Task: estimate the DFT-r2SCAN result for rhombohedral In7Tl6KS14 (space group R-3) (temperature: 300).
Answer: maximum directional lattice thermal conductivity at 300 K from the Boltzmann transport equation with r2SCAN 0.97 W/(m·K), isotopically pure average lattice thermal conductivity at 300 K (r2SCAN, BTE) 0.85 W/(m·K), four-phonon scattering fraction for heat-carrying modes at 300 K from the Boltzmann transport equation with r2SCAN 18.2 %, mean free path above which phonons carry half of the heat at 300 K (Boltzmann transport, r²SCAN) 2.6 nm, BTE-calculated LTC along the a axis at 300 K using r2SCAN 0.97 W/(m·K) and b-axis lattice thermal conductivity at 300 K from the Boltzmann transport equation with r2SCAN 0.97 W/(m·K)

As measured, SnO2 (rutile, P42/mnm) has a thermal conductivity of 55 W/(m K) (in the basal plane).
Task: estimate the DFT-r2SCAN result for monoclinic tin dioxide (SnO2) (space group C2/m) (temperature: 300).
Answer: maximum directional lattice thermal conductivity at 300 K from the Boltzmann transport equation with r2SCAN 43.13 W/(m·K), isotopically pure average lattice thermal conductivity at 300 K (r2SCAN, BTE) 27.42 W/(m·K), four-phonon scattering fraction for heat-carrying modes at 300 K from the Boltzmann transport equation with r2SCAN 4.0 %, mean free path above which phonons carry half of the heat at 300 K (Boltzmann transport, r²SCAN) 83.8 nm, BTE-calculated LTC along the a axis at 300 K using r2SCAN 16.87 W/(m·K) and b-axis lattice thermal conductivity at 300 K from the Boltzmann transport equation with r2SCAN 43.13 W/(m·K)

Q: What does r²SCAN+rVV10 give for tetragonal SnAlAuTe4 (space group I-4) (temperature: 300)?
A: The maximum directional lattice thermal conductivity at 300 K from the Boltzmann transport equation with r2SCAN is 0.94 W/(m·K), the isotopically pure average lattice thermal conductivity at 300 K (r2SCAN, BTE) is 0.88 W/(m·K), the four-phonon scattering fraction for heat-carrying modes at 300 K from the Boltzmann transport equation with r2SCAN is 21.8 %, the mean free path above which phonons carry half of the heat at 300 K (Boltzmann transport, r²SCAN) is 48.8 nm, the BTE-calculated LTC along the a axis at 300 K using r2SCAN is 0.94 W/(m·K) and the b-axis lattice thermal conductivity at 300 K from the Boltzmann transport equation with r2SCAN is 0.94 W/(m·K).

Q: What does DFT-r2SCAN give for Ru2ZnGa4Ge (space group P42/m) (temperature: 300)?
A: The maximum directional lattice thermal conductivity at 300 K from the Boltzmann transport equation with r2SCAN is 4.63 W/(m·K), the isotopically pure average lattice thermal conductivity at 300 K (r2SCAN, BTE) is 4.48 W/(m·K), the four-phonon scattering fraction for heat-carrying modes at 300 K from the Boltzmann transport equation with r2SCAN is 7.6 %, the mean free path above which phonons carry half of the heat at 300 K (Boltzmann transport, r²SCAN) is 63.0 nm, the BTE-calculated LTC along the a axis at 300 K using r2SCAN is 4.63 W/(m·K) and the b-axis lattice thermal conductivity at 300 K from the Boltzmann transport equation with r2SCAN is 4.63 W/(m·K).

Task: estimate the DFT-r2SCAN result for monoclinic Zn9Cd3Tl8Te16 (space group P2) (temperature: 300).
Answer: maximum directional lattice thermal conductivity at 300 K from the Boltzmann transport equation with r2SCAN 0.44 W/(m·K), isotopically pure average lattice thermal conductivity at 300 K (r2SCAN, BTE) 0.41 W/(m·K), four-phonon scattering fraction for heat-carrying modes at 300 K from the Boltzmann transport equation with r2SCAN 13.9 %, mean free path above which phonons carry half of the heat at 300 K (Boltzmann transport, r²SCAN) 39.4 nm, BTE-calculated LTC along the a axis at 300 K using r2SCAN 0.40 W/(m·K) and b-axis lattice thermal conductivity at 300 K from the Boltzmann transport equation with r2SCAN 0.38 W/(m·K)

Task: estimate the DFT-r2SCAN result for orthorhombic VCu2LiS4 (space group P222) (temperature: 300).
Answer: maximum directional lattice thermal conductivity at 300 K from the Boltzmann transport equation with r2SCAN 8.67 W/(m·K), isotopically pure average lattice thermal conductivity at 300 K (r2SCAN, BTE) 5.45 W/(m·K), four-phonon scattering fraction for heat-carrying modes at 300 K from the Boltzmann transport equation with r2SCAN 17.0 %, mean free path above which phonons carry half of the heat at 300 K (Boltzmann transport, r²SCAN) 36.8 nm, BTE-calculated LTC along the a axis at 300 K using r2SCAN 6.18 W/(m·K) and b-axis lattice thermal conductivity at 300 K from the Boltzmann transport equation with r2SCAN 1.39 W/(m·K)

Q: What does DFT-r2SCAN give for orthorhombic HZO (HfZrO4) (space group Cmmm) (temperature: 300, grain: 20)?
A: The maximum directional lattice thermal conductivity at 300 K from the Boltzmann transport equation with r2SCAN is 27.73 W/(m·K), the isotopically pure average lattice thermal conductivity at 300 K (r2SCAN, BTE) is 20.12 W/(m·K), the four-phonon scattering fraction for heat-carrying modes at 300 K from the Boltzmann transport equation with r2SCAN is 5.5 %, the mean free path above which phonons carry half of the heat at 300 K (Boltzmann transport, r²SCAN) is 35.2 nm, the BTE-calculated LTC along the a axis at 300 K using r2SCAN is 15.16 W/(m·K) and the b-axis lattice thermal conductivity at 300 K from the Boltzmann transport equation with r2SCAN is 16.89 W/(m·K).

Task: estimate the DFT-r2SCAN result for cubic Mg3CaO4 (space group Pm-3m) (temperature: 300).
Answer: maximum directional lattice thermal conductivity at 300 K from the Boltzmann transport equation with r2SCAN 13.06 W/(m·K), isotopically pure average lattice thermal conductivity at 300 K (r2SCAN, BTE) 13.19 W/(m·K), four-phonon scattering fraction for heat-carrying modes at 300 K from the Boltzmann transport equation with r2SCAN 15.0 %, mean free path above which phonons carry half of the heat at 300 K (Boltzmann transport, r²SCAN) 52.8 nm, BTE-calculated LTC along the a axis at 300 K using r2SCAN 13.06 W/(m·K) and b-axis lattice thermal conductivity at 300 K from the Boltzmann transport equation with r2SCAN 13.06 W/(m·K)

Task: estimate the r²SCAN+rVV10 result for hexagonal W2VCsS6 (space group P-62m) (temperature: 300).
Answer: maximum directional lattice thermal conductivity at 300 K from the Boltzmann transport equation with r2SCAN 10.00 W/(m·K), isotopically pure average lattice thermal conductivity at 300 K (r2SCAN, BTE) 7.13 W/(m·K), four-phonon scattering fraction for heat-carrying modes at 300 K from the Boltzmann transport equation with r2SCAN 10.7 %, mean free path above which phonons carry half of the heat at 300 K (Boltzmann transport, r²SCAN) 46.8 nm, BTE-calculated LTC along the a axis at 300 K using r2SCAN 10.00 W/(m·K) and b-axis lattice thermal conductivity at 300 K from the Boltzmann transport equation with r2SCAN 10.00 W/(m·K)

Task: estimate the DFT-r2SCAN result for tetragonal vanadium oxytrifluoride (VOF3) (space group I4_1/a) (temperature: 300).
Answer: maximum directional lattice thermal conductivity at 300 K from the Boltzmann transport equation with r2SCAN 1.12 W/(m·K), isotopically pure average lattice thermal conductivity at 300 K (r2SCAN, BTE) 0.95 W/(m·K), four-phonon scattering fraction for heat-carrying modes at 300 K from the Boltzmann transport equation with r2SCAN 25.0 %, mean free path above which phonons carry half of the heat at 300 K (Boltzmann transport, r²SCAN) 8.2 nm, BTE-calculated LTC along the a axis at 300 K using r2SCAN 1.12 W/(m·K) and b-axis lattice thermal conductivity at 300 K from the Boltzmann transport equation with r2SCAN 1.12 W/(m·K)

Q: What does r²SCAN+rVV10 give for Mg2BeTeSe2 (space group Imm2) (temperature: 300)?
A: The maximum directional lattice thermal conductivity at 300 K from the Boltzmann transport equation with r2SCAN is 20.46 W/(m·K), the isotopically pure average lattice thermal conductivity at 300 K (r2SCAN, BTE) is 18.22 W/(m·K), the four-phonon scattering fraction for heat-carrying modes at 300 K from the Boltzmann transport equation with r2SCAN is 11.1 %, the mean free path above which phonons carry half of the heat at 300 K (Boltzmann transport, r²SCAN) is 115.4 nm, the BTE-calculated LTC along the a axis at 300 K using r2SCAN is 20.46 W/(m·K) and the b-axis lattice thermal conductivity at 300 K from the Boltzmann transport equation with r2SCAN is 14.58 W/(m·K).

In the lab, BN (hexagonal, P63/mmc) shows a thermal conductivity of 400 W/(m K) (in the basal plane, 298 K, bulk, approximate).
Q: What does r²SCAN+rVV10 give for w-boron nitride (temperature: 300, grain: 20)?
A: The maximum directional lattice thermal conductivity at 300 K from the Boltzmann transport equation with r2SCAN is 694.28 W/(m·K), the isotopically pure average lattice thermal conductivity at 300 K (r2SCAN, BTE) is 1312.15 W/(m·K), the four-phonon scattering fraction for heat-carrying modes at 300 K from the Boltzmann transport equation with r2SCAN is 1.0 %, the mean free path above which phonons carry half of the heat at 300 K (Boltzmann transport, r²SCAN) is 283.3 nm, the BTE-calculated LTC along the a axis at 300 K using r2SCAN is 694.28 W/(m·K) and the b-axis lattice thermal conductivity at 300 K from the Boltzmann transport equation with r2SCAN is 694.28 W/(m·K).

Q: What does r²SCAN+rVV10 give for tetragonal SnBeCuAgTe4 (space group I-4) (temperature: 300)?
A: The maximum directional lattice thermal conductivity at 300 K from the Boltzmann transport equation with r2SCAN is 4.43 W/(m·K), the isotopically pure average lattice thermal conductivity at 300 K (r2SCAN, BTE) is 4.22 W/(m·K), the four-phonon scattering fraction for heat-carrying modes at 300 K from the Boltzmann transport equation with r2SCAN is 19.0 %, the mean free path above which phonons carry half of the heat at 300 K (Boltzmann transport, r²SCAN) is 128.4 nm, the BTE-calculated LTC along the a axis at 300 K using r2SCAN is 4.43 W/(m·K) and the b-axis lattice thermal conductivity at 300 K from the Boltzmann transport equation with r2SCAN is 4.43 W/(m·K).

Measurements on In0.25Ga0.75N (alloy, P63mc) find a thermal conductivity of 2.8 W/(m K) (film, 608 nm, 295 K, time-domain thermoreflectance).
Task: estimate the DFT-r2SCAN result for hexagonal Ga3InN4 (space group P6_3mc) (temperature: 300).
Answer: maximum directional lattice thermal conductivity at 300 K from the Boltzmann transport equation with r2SCAN 88.00 W/(m·K), isotopically pure average lattice thermal conductivity at 300 K (r2SCAN, BTE) 86.49 W/(m·K), four-phonon scattering fraction for heat-carrying modes at 300 K from the Boltzmann transport equation with r2SCAN 4.3 %, mean free path above which phonons carry half of the heat at 300 K (Boltzmann transport, r²SCAN) 367.2 nm, BTE-calculated LTC along the a axis at 300 K using r2SCAN 74.61 W/(m·K) and b-axis lattice thermal conductivity at 300 K from the Boltzmann transport equation with r2SCAN 74.61 W/(m·K)

Q: What does r²SCAN+rVV10 give for tetragonal Be3ZnSe4 (space group P-4m2) (temperature: 300)?
A: The maximum directional lattice thermal conductivity at 300 K from the Boltzmann transport equation with r2SCAN is 31.60 W/(m·K), the isotopically pure average lattice thermal conductivity at 300 K (r2SCAN, BTE) is 31.24 W/(m·K), the four-phonon scattering fraction for heat-carrying modes at 300 K from the Boltzmann transport equation with r2SCAN is 7.0 %, the mean free path above which phonons carry half of the heat at 300 K (Boltzmann transport, r²SCAN) is 122.1 nm, the BTE-calculated LTC along the a axis at 300 K using r2SCAN is 31.60 W/(m·K) and the b-axis lattice thermal conductivity at 300 K from the Boltzmann transport equation with r2SCAN is 31.60 W/(m·K).

Task: estimate the DFT-r2SCAN result for orthorhombic VCuLi2Se2S2 (space group Cmm2).
Answer: maximum directional lattice thermal conductivity at 300 K from the Boltzmann transport equation with r2SCAN 10.19 W/(m·K)

Q: What does DFT-r2SCAN give for rhombohedral Mg2Cu3SbO6 (space group R-3c)?
A: The maximum directional lattice thermal conductivity at 300 K from the Boltzmann transport equation with r2SCAN is 17.67 W/(m·K) and the κ_lat/α_linear (r2SCAN, 300 K) is 2.22 MW/m.

Task: estimate the DFT-r2SCAN result for Tl2GaGe2Si2BO12 (space group I41).
Answer: maximum directional lattice thermal conductivity at 300 K from the Boltzmann transport equation with r2SCAN 0.88 W/(m·K)

Q: What does r²SCAN+rVV10 give for trigonal Ga3InS4 (space group P3m1)?
A: The maximum directional lattice thermal conductivity at 300 K from the Boltzmann transport equation with r2SCAN is 26.19 W/(m·K).

Task: estimate the DFT-r2SCAN result for rhombohedral Al4ZnON4 (space group R3m) (temperature: 300, grain: 20).
Answer: maximum directional lattice thermal conductivity at 300 K from the Boltzmann transport equation with r2SCAN 75.29 W/(m·K), isotopically pure average lattice thermal conductivity at 300 K (r2SCAN, BTE) 57.92 W/(m·K), four-phonon scattering fraction for heat-carrying modes at 300 K from the Boltzmann transport equation with r2SCAN 5.0 %, mean free path above which phonons carry half of the heat at 300 K (Boltzmann transport, r²SCAN) 62.7 nm, BTE-calculated LTC along the a axis at 300 K using r2SCAN 75.29 W/(m·K) and b-axis lattice thermal conductivity at 300 K from the Boltzmann transport equation with r2SCAN 75.29 W/(m·K)

Task: estimate the DFT-r2SCAN result for Na3Li3As2 (space group Cmce) (temperature: 300).
Answer: maximum directional lattice thermal conductivity at 300 K from the Boltzmann transport equation with r2SCAN 0.87 W/(m·K), isotopically pure average lattice thermal conductivity at 300 K (r2SCAN, BTE) 0.86 W/(m·K), four-phonon scattering fraction for heat-carrying modes at 300 K from the Boltzmann transport equation with r2SCAN 28.0 %, mean free path above which phonons carry half of the heat at 300 K (Boltzmann transport, r²SCAN) 3.9 nm, BTE-calculated LTC along the a axis at 300 K using r2SCAN 0.84 W/(m·K) and b-axis lattice thermal conductivity at 300 K from the Boltzmann transport equation with r2SCAN 0.86 W/(m·K)

Q: What does r²SCAN+rVV10 give for cubic TaAg3Te4 (space group P-43m) (temperature: 300)?
A: The maximum directional lattice thermal conductivity at 300 K from the Boltzmann transport equation with r2SCAN is 2.17 W/(m·K), the isotopically pure average lattice thermal conductivity at 300 K (r2SCAN, BTE) is 2.18 W/(m·K), the four-phonon scattering fraction for heat-carrying modes at 300 K from the Boltzmann transport equation with r2SCAN is 35.0 %, the mean free path above which phonons carry half of the heat at 300 K (Boltzmann transport, r²SCAN) is 85.9 nm, the BTE-calculated LTC along the a axis at 300 K using r2SCAN is 2.17 W/(m·K) and the b-axis lattice thermal conductivity at 300 K from the Boltzmann transport equation with r2SCAN is 2.17 W/(m·K).

Q: What does r²SCAN+rVV10 give for Cd2AsI (space group Pmc21)?
A: The maximum directional lattice thermal conductivity at 300 K from the Boltzmann transport equation with r2SCAN is 0.93 W/(m·K).

Task: estimate the DFT-r2SCAN result for tetragonal PtZnO2 (space group P-4m2) (temperature: 300) (remark: without scattering by electrons).
Answer: maximum directional lattice thermal conductivity at 300 K from the Boltzmann transport equation with r2SCAN 36.65 W/(m·K), isotopically pure average lattice thermal conductivity at 300 K (r2SCAN, BTE) 30.55 W/(m·K), BTE-calculated LTC along the a axis at 300 K using r2SCAN 36.65 W/(m·K), b-axis lattice thermal conductivity at 300 K from the Boltzmann transport equation with r2SCAN 36.65 W/(m·K) and c-axis lattice thermal conductivity at 300 K from the Boltzmann transport equation with r2SCAN 14.27 W/(m·K)